Simulation summary

Ti-Fe-Ru-Al compound Ti<sub>2</sub>FeRuAl<sub>4</sub> (space group P-4m2)
functional: PBEsol+DMFT
computed band gap: 0.26 eV

V-Cr compound V<sub>4</sub>Cr<sub>3</sub> (space group Cm)
functional: DFT (PBEsol)
E<sub>form</sub>: -0.06 eV atom⁻¹

potassium copper hafnium sulfide KCuHfS<sub>3</sub> (space group Cmcm), substitutional Nb impurity at the Hf site, sublattice concentration 1/6
functional: hybrid DFT (HSE06)
computed widest band gap in the vicinity of the Fermi level: 1.295 eV
computed HOMO-LUMO energy gap ΔE<sub>HL</sub>: 1.295 eV
total magnetic moment per cell: 1 μ_B
highest spin moment of any atom: 0.723 μ_B
lab value: undoped KCuHfS3 (Cmcm): band gap 1.7 eV (powder, diffuse reflectance)

C15 NbCo2 (space group Fd-3m), Be substituting for Co, 1 in 16
functional: DFT (r2SCAN)
near-Fermi-level density of states (DOS, window half-width ≈ 0.4 eV): 1.338 states/eV per atom